Calculated properties

Calculations on Cd2HfGeO6 (No. 146) with DFT (PBE) yield a theoretical bandgap of 1.94 eV.

Calculations on a sheet of Mo2S3Se (Cm) (1 layer) with HSE06@PBE yield a theoretical bandgap of 2.23 eV. As measured, Mo2S3Se (alloy, P63/mmc) has an optical gap of 1.79 eV (1 layer, photoluminescence).

Calculations on rock-salt SrO (Fm-3m) with LAK yield a theoretical bandgap of 3.84 eV. Experimentally, SrO (Fm-3m) has a band gap of 5.8 eV.

Calculations on MgGeTi2O6 (R3) with GW (G0W0@PBEsol) yield a theoretical bandgap of 2.66 eV.